First-principles data

According to HSE12s, LaPtGe3 (I4mm) (-1.5% uniaxial strain along [001]) has a density of states within about 0.2 eV of the Fermi level of 0.214 states/eV per atom, an energy relative to the unstrained cell of 2.014 meV/atom and a uniaxial stress, positive in tension of -2.104 GPa. According to r2SCAN+rVV10, Sn2S3Te (P3m1) (on the lattice of Zr2S3Te) (remark: without LO-TO splitting) has a top optical phonon of 336 cm⁻¹. At the PBEsol level, ZrTi2Pt3Si3 (P3m1, trigonal) shows a mean electron mass of 0.47 electron masses. According to HISS, LaGaSiN (P4/nmm, tetragonal) has a theoretical band gap of 0.00 eV. According to PET-OMat-S+D3(BJ) (machine-learned potential), Cu2CdSiSe4 (I-42m, tetragonal) has a bulk modulus of 68 GPa. At the HISS level, ZrNbMoN3 (P6_322, hexagonal) shows a theoretical band gap of 0.00 eV. According to r2SCAN, CaAg4P2 (Cmmm, orthorhombic) has a lattice constant a of 4.137 Å, a lattice constant b of 15.08 Å, a lattice constant c of 4.122 Å, a density of 6.888 g/cm³, a mean distance to the nearest neighbour of 2.581 Å and a shortest distance from Ag to its first shell of neighbours of 2.615 Å. At the PET-OMat-S (machine-learned potential) level, RbZnSb (F-43m, cubic) (remark: doubtful: the cell is unstable against strain in DFT) shows an elastic constant C11 of 57.92 GPa, an elastic constant C12 of 5.32 GPa and an elastic constant C44 of -18.77 GPa. At the PET-OMat-S (machine-learned potential) level, Ti4Si2CN (P-3m1, trigonal) shows a shear modulus (Hill average) of 112.1 GPa, a Young's modulus (Hill average) of 277.0 GPa, an elastic constant C11 of 283.4 GPa, an elastic constant C12 of 102.0 GPa, an elastic constant C13 of 112.5 GPa and an elastic constant C33 of 359.5 GPa. According to HISS+SOC, Ti2Te (P6_3/mmc, hexagonal) (remark: without LO-TO splitting) has a top optical phonon of 347 cm⁻¹. According to MACE-MPA-0 (machine-learned potential), Sc4P3S (Cmmm, orthorhombic) has an energy of formation of -1.65 eV per atom. According to PET-MAD-S 1.6 (machine-learned potential), KAg3Se2 (P-3m1, trigonal) has a lowest optical phonon at the zone centre (negative if imaginary) of 37.31 cm⁻¹, a mean lattice thermal conductivity at 300 K of 0.455 W/(m K), a lattice thermal conductivity across the c axis at 300 K of 0.562 W/(m K), a lattice thermal conductivity along the c axis at 300 K of 0.242 W/(m K) and a mean lattice thermal conductivity at 300 K with a single isotope of each element of 0.456 W/(m K). Experimentally, KAg3Se2 (C2/m) has a thermal conductivity of 0.4 W/(m K) (295 K, approximate value from the abstract). According to LDA, Ti2CoAl2 (P-1, triclinic) has a theoretical band gap of 0.00 eV. According to PBEsol, CuAgCdSiSe2Te2 (P1) has a volume of 25.9 Å³ per atom. According to rVV10, KPN2 (Fd-3m, cubic) has a bulk modulus of 168 GPa. At the optB88-vdW level, ordered LuInSe2.5S0.5 (Cm, monoclinic) shows a hole mass (harmonic mean over directions) of 0.341 m_e. At the PBEsol level, MgPtAgIn (F-43m, cubic) shows a volume of 17.2 Å³ per atom. According to r2SCAN+D4, Rb2Ag2ThO4 (C2/m, monoclinic) has an energy of formation of -1.88 eV per atom. At the PBEsol level, Pt2CuGa (Cmmm, orthorhombic) shows a lowest optical phonon at the zone centre (negative if imaginary) of -35.02 cm⁻¹. According to WC, PdAgZn2 (Fm-3m, cubic) has a density of states within about 0.2 eV of the Fermi level of 0.310 states/eV per atom and a mean Fermi velocity of 11.40 10⁵ m/s. At the r2SCAN level, Li5CuO4 (C2/m, monoclinic) shows a lowest optical phonon at the zone centre (negative if imaginary) of 253.2 cm⁻¹, a mean electronic relative permittivity of 4.105 and a long-wavelength refractive index (mean over directions) of 2.026. According to optB88-vdW, MgV2Rh3 (P4/mmm, tetragonal) (lattice parameters set to MgTi2Rh3 values) has a density of states within about 0.2 eV of the Fermi level of 1.236 states/eV per atom, a spin polarisation near the Fermi level of 52.43 % and a largest spin moment on one atom of 0.995 μB. At the MACE-MPA-0 (machine-learned potential) level, tungsten monohydride (P6_3/mmc, hexagonal) ((0001) biaxial strain, ε = -1.5%) (remark: without LO-TO splitting) shows a top optical phonon of 1201 cm⁻¹. According to HSE06, Al5N2PSbAs (Cm, monoclinic) has a theoretical band gap of 0.00 eV. At the PBEsol+DMFT level, HfV2C2 (R-3m, rhombohedral) shows a largest lasting moment of a d shell in the paramagnet of 0.116 μB, a largest instantaneous moment of a d shell of 1.755 μB and a mass enhancement of the quasiparticles of 1.190. At the PET-OMAD-S (machine-learned potential) level, Ca2PbSe3 (P-3m1, trigonal) shows a volume of 26.5 Å³ per atom. At the PBEsol+D3 level, cubic CsCdCl3 (Pm-3m) (+4.5% biaxial strain in the (001) plane) shows a volume of 29.5 Å³ per atom. When unstrained CsCdCl3 (Pm-3m) is measured, the volume is 28.12 Å³/atom (diffraction). According to PBEsol, Y2Pt2Ag (Immm, orthorhombic) has a resistivity at 300 K of 27.5 μΩ cm. According to PBEsol on HSE06 bands+SOC, zinc-blende indium(III) nitride (uniaxially strained by -1% along [110]) has an electron mobility at 300 K (mean over directions) of 11360 cm²/(V s), an electron mobility at 300 K (along the stress) of 11760 cm²/(V s) and an electron mobility at 300 K (across the stress, on average) of 11150 cm²/(V s). Measurements on unstrained InN (zincblende, F-43m) find an electron mobility of 220 cm²/(V s) (300 K). According to r2SCAN, ordered Hg0.25Zn0.75S0.75Te0.25 (R3m, rhombohedral) has an energy of formation of -0.64 eV per atom. At the PBEsol level, ordered Zr1.5Ti0.5BiSb (P3m1, trigonal) shows a bulk modulus of 95 GPa. According to r2SCAN, InSc2Hf (P4/mmm, tetragonal) has a resistivity from phonons at 300 K (in the basal plane) of 34.65 μΩ cm, a resistivity from phonons at 300 K (along c) of 79.74 μΩ cm, an electron-phonon coupling constant λ of 0.497 and an electrons' mean free path at 300 K of 3.638 nm.